Simulation summary

r2SCAN meta-GGA run on Au2Ag2Ba5 (Cmce), (001) surface finished: E_vac − EF = 2.24 eV
r2SCAN+rVV10 run on Ho2SiI2 (R-3m) finished: ΔHf = -1.33 eV atom⁻¹
r2SCAN meta-GGA run on Mn2CoB2 (Cmmm), (041) surface finished: E_vac − EF = 4.53 eV
r2SCAN meta-GGA run on In3Sc2 (P4/m), (121) surface finished: E_vac − EF = 4.01 eV
r2SCAN meta-GGA run on Cu3Pd4 (C2/m), (110) surface finished: E_vac − EF = 4.78 eV
DFT (PBEsol) run on Li9AgCd2 (P-3m1) finished: average volume per atom = 17.2 A^3/atom
r2SCAN+rVV10 run on InSiS3 (R-3), (0001) surface finished: VBM depth below vacuum (semi-local functional) = 6.32 eV, EA (semi-local DFT) = 4.61 eV
r2SCAN meta-GGA run on Zn2GeS4 (I-4) finished: net spin moment = 0.00 Bohr magnetons per atom
r2SCAN meta-GGA run on Y3Ge4 (Cmcm), (010) surface finished: adsorption energy of intact N2 (r²SCAN) = -0.79 eV
r2SCAN meta-GGA run on Ti2Al2BaO8 (P-3) finished: calculated bandgap = 5.29 eV
HSE06 hybrid DFT run on scheelite-type sodium pertechnetate finished: calculated smallest valence-to-conduction band separation at the same k-point = 4.10 eV, bandgap calculated with spin–orbit coupling (SOC) = 4.10 eV
r2SCAN+rVV10 run on V2SnO6 (P-31m) finished: average volume per atom = 10.3 A^3/atom
r2SCAN meta-GGA run on BaMg2Hg9 (I41/amd) finished: net spin moment = 0.00 Bohr magnetons per atom
optB86b-vdW run on Nb2NaTe4 (P3m1) finished: net spin moment = 0.00 Bohr magnetons per atom
r2SCAN meta-GGA run on Ta2Hf (P6_3/mmc) finished: crystal density = 15.19 g cm⁻³, ΔE vs. competing phases = 70 meV/atom, cohesive energy (E_coh) = 7.36 eV atom⁻¹, DOS at the Fermi level = 1.66 per eV per atom
r2SCAN meta-GGA run on Sc6GeTe5 (C2/m), (131) surface finished: surface energy σ = 0.48 J m⁻²
r2SCAN+rVV10 run on Bi5Ca8As (I-4) finished: rigidity modulus = 18 GPa, E = 47 GPa
r2SCAN+rVV10 run on Rb2Se2 (P-62m) finished: average volume per atom = 38.1 A^3/atom
r2SCAN+rVV10 run on Hg2ZnTeSe2 (Cmc21) finished: equilibrium morphology flatness = 1.05, area fraction of the dominant facet family in the Wulff shape = 26 %, average surface energy of the equilibrium crystal shape = 0.332 J m⁻², energy of formation of a 5 nm nanocrystal = -0.281 eV atom⁻¹
r2SCAN meta-GGA run on InPdHo (P-62m), (30-32) surface finished: surface energy σ = 1.21 J m⁻²
r2SCAN meta-GGA run on NbHfC2 (R-3m), (10-14) surface finished: E_vac − EF = 3.57 eV
r2SCAN meta-GGA run on SnNiCu2O4 (P2/m) finished: equilibrium morphology flatness = 1.31, area fraction of the dominant facet family in the Wulff shape = 58 %, average surface energy of the equilibrium crystal shape = 1.049 J m⁻²
HSE06 hybrid DFT run on CuLiCO3 (Ibca) finished: calculated smallest valence-to-conduction band separation at the same k-point = 4.25 eV
r2SCAN meta-GGA run on YRb5O4 (Pmmn) finished: net spin moment = 0.00 Bohr magnetons per atom
r2SCAN+rVV10 run on Ruddlesden-Popper Fe2Sr3O6 finished: elongation of the crystal's equilibrium form = 1, equilibrium morphology flatness = 1.16, area fraction of the dominant facet family in the Wulff shape = 34 %, average surface energy of the equilibrium crystal shape = 1.07 J m⁻², energy of formation of a 5 nm nanocrystal = -2.459 eV atom⁻¹, Wulff shape sphericity Ψ = 0.91
HSE06+D3 run on tungsten diselenide (P6_3/mmc) finished: average volume per atom = 18.9 A^3/atom [observed: volume 20.26 Å³/atom (diffraction)]
r2SCAN meta-GGA run on Ta2TeS3 (P21/m) finished: γ (most stable face and termination) = 0.05 J m⁻², electron work function for the energetically most favorable surface orientation and termination = 4.79 eV
r2SCAN+rVV10 run on Sr2Au3Sn5 (Cmc21) finished: average volume per atom = 24.9 A^3/atom
r2SCAN meta-GGA run on RuNi3Sc2 (P6_3/mmc) (remark: the magnetic order is undecided) finished: site magnetic moment (max.) = 0.16 Bohr magnetons, magnetization = 0.06 T, modulus of the electron spin polarization P(EF) = 20 %, min(E_non-FM) − EFM = 0.0 meV per magnetic atom
RPBE run on Y3Ni (Pnma), (010) surface finished: E_ads(H) from RPBE = -1.00 eV, adsorption energy of OH calculated with the RPBE functional = -2.42 eV, E_ads(H) − E_ads(OH) (RPBE) = 1.42 eV
G0W0 with spin-orbit coupling run on ZnAlAsS (R3m) finished: calculated bandgap = 2.62 eV
r2SCAN meta-GGA run on Sc2Si (Pnma) finished: net spin moment = 0.61 Bohr magnetons per atom